DFT results

| Compound | Symmetry | System | Theory | Remark | ω$_{max}$(Γ) [cm⁻¹] | experiment |
|---|---|---|---|---|---|---|
| tetragonal CGa$_{2}$Mn$_{2}$Y | P4/mmm | -3% uniaxial strain along [100], other dimensions held | DFT (PBEsol) | without LO-TO splitting | 711 | - |
| tetragonal AuSiSn$_{2}$Sr | I4mm | - | rev-vdW-DF2 | without LO-TO splitting | 325 | - |
| rhombohedral disilicon hexabromide | R$\bar{3}$ | - | SevenNet-l3i5+D3(BJ) (machine-learned potential) | without LO-TO splitting | 537 | - |
| trigonal FePdRe | P3m1 | on the lattice of ReFeNi | PET-OMat-S (machine-learned potential) | without LO-TO splitting | 328 | - |
| hexagonal barium monosulfide | P6$_{3}$/mmc | - | DFT (PBEsol) | without LO-TO splitting | 250 | BaS (Fm-3m): highest zone-centre phonon = 150 cm⁻¹ (infrared reflection TO mode) |
| Ir6SiGe | I-42m | +1.5% uniaxial strain along [001] | PET-MAD-S 1.6 (machine-learned potential) | without LO-TO splitting | 364 | - |
| trigonal Al$_{6}$CuIr$_{2}$ | P$\bar{3}$m1 | - | PET-OMAD-S (machine-learned potential) | without LO-TO splitting | 311 | - |
| tetragonal GaLi$_{2}$Te$_{4}$Tl | I$\bar{4}$ | -1% uniaxial strain along [001] | r2SCAN meta-GGA | without LO-TO splitting | 328 | - |